Calculated properties

formula & space group & system & theory & remark & result & observed \\
\hline
low-density a-InGaZnO$_{4}$ model with ρ = 4.75 g·cm⁻³ & - & O atom (bonded to 2 In and 1 Zn; 3.49 Å from the defect) at interstitial H (charge -1; as H on metal; nearest metals Ga at 1.7 Å, Zn at 1.8 Å, Ga at 3.1 Å, In at 3.4 Å and In at 3.5 Å) & r²SCAN & such values missed their lab check; a learned potential made the glass; usually not the lowest form at this charge & ¹⁷O NMR quadrupolar coupling parameter C_Q 4.23 MHz; EFG asymmetry parameter η 0.42 & - \\
H$_{3}$PO$_{4}$-induced splitting of the Si–N bond in a water-solvated silicon nitride cluster (Si(NH$_{2}$)$_{2}$F-N(SiH$_{3}$)$_{2}$) & - & 3 added explicit waters, c(etchant) = 1 mol/L, along the associative path & ωB97M-V/SMD//B3LYP-D4 & this method missed its lab check; the change with temperature is unreliable; probably overstates the barrier, as another protonated group would leave first; ωB97M-V's Si-N barriers are far below those from measured etch rates & largest free energy barrier at 80 °C measured from the reactants or any preceding minimum 48.1 kJ/mol; per-bond log10 TST rate (rate in s⁻¹) for 1 M etchant at T = 80 °C 5.8; largest free energy barrier at 160 °C measured from the reactants or any preceding minimum 53.2 kJ/mol; per-bond log10 TST rate (rate in s⁻¹) for 1 M etchant at T = 160 °C 6.5 & - \\
an extra Sb atom in amorphous Al2O3 & - & charge +4, mean over cells' lowest sites & r²SCAN & a learned potential made the glass; charge or spin leaves the guest in some cells; an electronic state is unsure & atoms-in-molecules (AIM) charge on Sb 2.33 e; total spin moment of the cell 1 μ_B & - \\
Ge4Se3S & P-1 & F on S's site, an ordered alloy & r²SCAN+rVV10 with HSE06 band edges & this method missed its lab check & (+/−) transition level above the valence band 0.93 eV; (+/−) transition level below the conduction band 0.53 eV & - \\
beta-Si$_{3}$N$_{4}$ & - & $\mathrm{Mg_{Si}}$ center, charge -1, spin 1/2, about Cs symmetry, nucleus: Si with 4 N at 1.72 to 1.74 Å, 1.74 Å from the atom with the most spin, mean of 2 alike & r²SCAN on HSE06 geometries & - & atomic spin population (Voronoi partitioning) 0.001 electrons & - \\
TiNiSi-type RuScSi & - & short axis b, intermediate axis a, long axis c & r²SCAN & - & cell length a 6.649 angstrom; unit cell dimension b 4.157 angstrom; lattice parameter c 6.924 angstrom & a = 6.622, b = 4.1, c = 7.044 Å (orthorhombic Co2P-type (TiNiSi-type), 300 K, powder XRD, on the paper's own axes) \\
ZrHfO$_{4}$ & P2$_{1}$ & $\mathrm{N_{O}}$ center, ordered alloy, 2a site coordinated by 2 Zr, 1 Hf and 1 O at an average distance of 2.21 Å & HSE06 & - & shortest N–O separation, defect charge +5 1.26 angstrom; magnitude of the N displacement from its lattice site for defect charge +5 1.90 angstrom; shortest N–O separation, defect charge +4 1.33 angstrom; magnitude of the N displacement from its lattice site for defect charge +4 1.57 angstrom; shortest N–O separation, defect charge +3 1.42 angstrom; magnitude of the N displacement from its lattice site for defect charge +3 1.46 angstrom & - \\
MgO & Fm-3m & Gd on Mg's site, charge +1, no free-carrier scattering, 1e20 defects/cm³ & HSE06 (partly with r²SCAN force constants) + T-matrix and Boltzmann transport & the same calculation in r2SCAN missed its lab check on dopants that give free carriers; the defect's scattering is probably a little low & lattice thermal conductivity κ$_{L}$ at 300 K including only the force-constant perturbation of the defect 44.5 W/mK & - \\